First-principles data

[PBEsol] MoF5 in C2/m (remark: it relaxed far from the starting structure): volume = 19.0 Å³/atom [expt.: volume = 14.65 Å³/atom (diffraction)]
[r2SCAN+rVV10] B2 TiOs in Pm-3m: volume = 14.5 Å³/atom [expt.: volume = 14.47 Å³/atom (diffraction)]
[r2SCANh] PrNi5 in P6/mmm: volume = 13.9 Å³/atom [expt.: volume = 14.12 Å³/atom (diffraction)]
[PBE0] K2Au2SnS4 in P-1 (remark: it relaxed far from the starting structure): volume = 32.2 Å³/atom [expt.: volume = 26.85 Å³/atom (diffraction)]
[r2SCAN] cementite (Fe3C) in Pnma: volume = 9.6 Å³/atom [expt.: volume = 9.70 Å³/atom (300 K, diffraction)]
[BLYP] inverse spinel CoGa2O4 in Imma: volume = 10.9 Å³/atom
[AM05] HoVO4 in I41/amd: volume = 13.0 Å³/atom [expt.: volume = 12.98 Å³/atom (diffraction)]
[SCAN] Mg2Si in Fm-3m: volume = 21.0 Å³/atom [expt.: volume = 21.34 Å³/atom (diffraction)]
[RPBE] BaNd2CuO5 in P4/mbm: volume = 15.4 Å³/atom [expt.: volume = 14.49 Å³/atom (diffraction)]
[revPBE+D3] YCl3 in C2/m: volume = 29.6 Å³/atom [expt.: volume = 31.05 Å³/atom (diffraction)]
[AM05] Na2Zn3(SeO3)4 in C2/c: volume = 14.9 Å³/atom [expt.: volume = 14.16 Å³/atom (293 K, diffraction)]
[BEEF-vdW] Cs2PdSe8 in I41/acd: volume = 37.1 Å³/atom
[r2SCAN+D4] Ce3Pd3Bi4 in I-43d: volume = 25.5 Å³/atom
[r2SCAN] CaZn2 in Imma: volume = 20.6 Å³/atom
[r2SCAN] α-SnS in Pnma: volume = 25.6 Å³/atom [expt.: volume = 24.54 Å³/atom (diffraction)]
[MACE-MPA-0 (a learned potential that was trained on PBE), at its own relaxed structure and not DFT's] Mn3B4 in Immm: volume = 7.5 Å³/atom [expt.: volume = 8.24 Å³/atom (diffraction)]
[rev-vdW-DF2] antifluorite Rb2O: volume = 25.6 Å³/atom [expt.: volume = 25.52 Å³/atom (diffraction)]
[revPBE] Sm4GaSbS9 in Aea2: volume = 24.0 Å³/atom [expt.: volume = 22.52 Å³/atom (293 K, diffraction)]
[PBEsol] MnP-type IrSi in Pnma: volume = 14.0 Å³/atom [expt.: volume = 13.99 Å³/atom (diffraction)]
[AFQMC] antifluorite Li2O, on the r2SCAN structure (remark: in a supercell of 12 atoms, carried to the infinite crystal by the RPA): volume = 8.1 Å³/atom [expt.: volume = 8.26 Å³/atom (diffraction)]
[LDA] jeppeite (K2Ti6O13): volume = 12.2 Å³/atom [expt.: volume = 12.73 Å³/atom (diffraction)]
[MS2] C11b WSi2: volume = 13.3 Å³/atom [expt.: volume = 13.48 Å³/atom (diffraction)]
[HSE06] alpha-Zn3P2 in P42/nmc: volume = 18.7 Å³/atom [expt.: volume = 18.59 Å³/atom (diffraction)]
[HSE06] weissbergite (TlSbS2) in P-1: volume = 28.8 Å³/atom [expt.: volume = 26.66 Å³/atom (diffraction)]
[rVV10] CrB-type ZrPt: volume = 19.9 Å³/atom [expt.: ZrPt (Pm-3m): volume = 18.13 Å³/atom (diffraction)]
[MS2] delafossite LaCuO2: volume = 17.9 Å³/atom [expt.: volume = 18.10 Å³/atom (diffraction)]
[r2SCAN0] lacunar spinel GaMo4S8 in F-43m: volume = 17.8 Å³/atom [expt.: volume = 17.77 Å³/atom (diffraction)]
[SCAN] Ba3Tb2P4S16 in Pbcn: volume = 25.2 Å³/atom [expt.: volume = 24.74 Å³/atom (293 K, diffraction)]
[BLYP] Nb2CAs MAX phase: volume = 15.1 Å³/atom
[r2SCANh] pyrite-type NiS2 in Pa-3: volume = 15.7 Å³/atom [expt.: volume = 15.32 Å³/atom (295 K, diffraction)]
[RPBE] orthorhombic VIr: volume = 14.0 Å³/atom [expt.: volume = 13.67 Å³/atom (diffraction)]
[r2SCANh] In4Te3 in Pnnm: volume = 33.3 Å³/atom [expt.: volume = 31.62 Å³/atom (diffraction)]